GGA-PBEsol predicts that Ga5P4As (Cm) has a computed smallest direct gap of 1.477 eV. As measured, GaP0.8As0.2 (alloy, F-43m) has a smallest direct gap of 2.44 eV (polycrystal, 1e+17 carriers per cm³, 300 K, electroreflectance).
GGA-PBE gives Cd2Zn2SSe3 (Pm) a computed band gap of 0.86 eV.
PBE+D3(BJ) predicts that a sheet of HfPtS4 (P2/m) (1 layer) has an energy of formation of -0.89 eV per atom.
HSE gives a sheet of TiCl3 an electron affinity of 4.39 eV.
optB88-vdW predicts that a sheet of 3R-NbS2 (1 layer) has a density of states within about 0.2 eV of the Fermi level of 0.897 states/eV per atom.
GGA-PBEsol gives a (001) slab of cubic NZr (11.5 Å film) (remark: doubtful: it includes the strain energy of another functional's geometry) a surface energy of 1.72 J/m².
r²SCAN+rVV10 predicts that Mg2SSe (#115) has a volume of 24.1 Å³ per atom.
PBEsol+D3(BJ) gives H4LiNa3 (#221) a bulk modulus of 30 GPa.
r²SCAN+D3(BJ) gives a sheet of Br2NbSSe (#12) (2 layers) a mean distance to the nearest neighbour of 2.459 Å, a height between the outermost atoms of 10.54 Å and a mean spacing of the layers of 6.489 Å.
PBE+D4 predicts that the (111) surface of Au (Fm-3m) (9.5 Å film) has a computed band gap of 0.00 eV. As measured, bulk Au (Fm-3m) has a band gap of 0 eV (a metal, no gap).
GGA-PBE gives a tin-for-antimony substitution in AsB2Sb (#115) (1 in 8) (remark: doubtful) a substitution energy of 0.60 eV.
optB88-vdW gives a neutral N vacancy (site 1 of 2) in Hf4CN3 (R-3m) (32-atom cell) a density of states within about 0.4 eV of the Fermi level of 0.254 states/eV per atom.
r²SCAN+D3(BJ) gives spinel Al2CdS4 a computed band gap of 3.01 eV. When Al2CdS4 (I-4) is measured, the optical gap is 3.94 eV (assuming a direct transition, at 85 K, from optical transmittance and reflectance, on a single crystal).
GGA-PBE predicts that the (100) surface of PdNiGeSi (Pmn21) (5.0 Å film) has a mean distance to the nearest neighbour of 2.341 Å, a distance between the film's outermost nuclei of 3.366 Å and a shortest distance between two atoms of 2.258 Å.
GGA-PBEsol predicts that the neutral copper interstitial in Ge5N8Si (#82) (28-atom cell) has a largest shift of a host atom of 0.547 Å.
GGA-PBE gives a neutral H interstitial in LaGaSc2O6 (R3) (40-atom cell) a largest spin moment on one atom of 0.123 μB.